Computed values

MgSiN2 (P-6m2) was studied in rev-vdW-DF2, where its mean atomic volume equals 13 Å^3/atom.
Within rev-vdW-DF2, Sn2SeTe (Cm) (-1% uniaxial strain along [100]) is found to have a mean atomic volume of 30 Å^3/atom.
TiWIrCu (Pm, monoclinic) was studied in GGA-PBEsol, where its mean atomic volume equals 14 Å^3/atom.
Within GGA-PBEsol, BaAgIn6 (P4/mmm, tetragonal) is found to have a mean atomic volume of 27 Å^3/atom.
Within r²SCAN, ordered In0.875Ga0.125P0.25As0.75 (Pmm2, orthorhombic) ((001) in-plane biaxial strain of +2%) is found to have a mean atomic volume of 28 Å^3/atom.
Within GGA-PBEsol, Ni2AgSn (Ama2, orthorhombic) is found to have a mean atomic volume of 14 Å^3/atom.
Within r²SCAN, Ba2AlNbO6 (Fm-3m, cubic) ((111) in-plane biaxial strain of +2%) is found to have a mean atomic volume of 13 Å^3/atom.
Within PET-OMAD-S (machine-learned potential), Rb2AgTlF6 (C2/m, monoclinic) (uniaxially strained by -2% along [100]) is found to have a mean atomic volume of 18 Å^3/atom.
Within r²SCAN+rVV10, TiTaSnS6 (Cm, monoclinic) is found to have a mean atomic volume of 21 Å^3/atom.
Cs2NiTe2 (C2/m, monoclinic) was studied in MACE-MPA-0 (machine-learned potential), where its mean atomic volume equals 38 Å^3/atom.
Within PET-OMat-S (machine-learned potential), Fe2Co5Ni (I4/mmm, tetragonal) is found to have a mean atomic volume of 11 Å^3/atom.
BaNa2GeSSe3 (Cmm2, orthorhombic) was studied in HSE, where its mean atomic volume equals 27 Å^3/atom.
Within OFR2, TaWSi (P-62m, hexagonal) is found to have a mean atomic volume of 15 Å^3/atom.
Measurements on TiPdGe (P-62m) find a volume of 15.52 Å³/atom (293 K, diffraction). Within MACE-MPA-0 (machine-learned potential), TiPdGe (Pnma, orthorhombic) is found to have a mean atomic volume of 16 Å^3/atom.
CaAl2Te4 (I422, tetragonal) was studied in PET-OMAD-S (machine-learned potential), where its mean atomic volume equals 30 Å^3/atom.
Within PET-OMat-S (machine-learned potential), Cs2InBiBr6 (Fm-3m) is found to have a mean atomic volume of 43 Å^3/atom.
CIP (Pmmn, orthorhombic) was studied in rev-vdW-DF2, where its mean atomic volume equals 31 Å^3/atom.
NbFeIr2 (P4/mmm) was studied in LDA, where its mean atomic volume equals 14 Å^3/atom.
Within GGA-PBEsol, Sb4Te3 (R-3m) is found to have a mean atomic volume of 31 Å^3/atom.
Rb2SiAsP (Ima2) was studied in GGA-PBEsol, where its mean atomic volume equals 30 Å^3/atom.
SrVF6 (R-3m) was studied in SevenNet-l3i5 (machine-learned potential), where its mean atomic volume equals 13 Å^3/atom.
Hf2SnS5Se (P3m1, trigonal) ((0001) in-plane biaxial strain of +3%) was studied in rev-vdW-DF2, where its mean atomic volume equals 24 Å^3/atom.
Within PET-MAD-S 1.6+D3(BJ) (machine-learned potential), GeCl3F3Si (C2/m) (at 1 GPa) is found to have a mean atomic volume of 21 Å^3/atom.
Within r²SCAN+D3(BJ)-ATM, C4H10N4S2 (P2_1/c, monoclinic) is found to have a mean atomic volume of 10 Å^3/atom.
Within rMS-RPBEl, CdSn4Se5 (I4/m, tetragonal) (remark: doubtful: the cells may differ in a second way, such as a distortion that only some of them made, so their differences needn't come from the stated change) is found to have a mean atomic volume of 27 Å^3/atom.
Within r²SCAN, Y4AuAsSe2 (Imma, orthorhombic) is found to have a mean atomic volume of 25 Å^3/atom.
Within vdW-DF2, SiC2N4 (Pn-3m, cubic) ((001) in-plane biaxial strain of +2%) is found to have a mean atomic volume of 21 Å^3/atom.
Experiment gives NiSe2 (Pa-3) a volume of 17.67 Å³/atom (diffraction). Within r²SCAN+D3(BJ), NiSe2 (P-3m1, trigonal) is found to have a mean atomic volume of 18 Å^3/atom.
ZnHfSe3 (R-3, rhombohedral) (at 6 gigapascals) was studied in PET-OMat-S (machine-learned potential), where its mean atomic volume equals 22 Å^3/atom.
Within r²SCAN, Ru3Al2Si (Cmmm, orthorhombic) is found to have a mean atomic volume of 13 Å^3/atom.
When CH3N3O2S (P-1) at ambient pressure is measured, the volume is 11.45 Å³/atom (120 K, diffraction). Within PET-MAD-S 1.6+D3(BJ) (machine-learned potential), CH3N3O2S (P-1, triclinic) (at 1.5 gigapascals) is found to have a mean atomic volume of 10 Å^3/atom.
Experiment gives C4H5N3O2 (P1) at ambient pressure a volume of 9.69 Å³/atom (105 K, diffraction). Within PBEsol+D3(BJ), C4H5N3O2 (P1, triclinic) (at 4 gigapascals) is found to have a mean atomic volume of 8 Å^3/atom.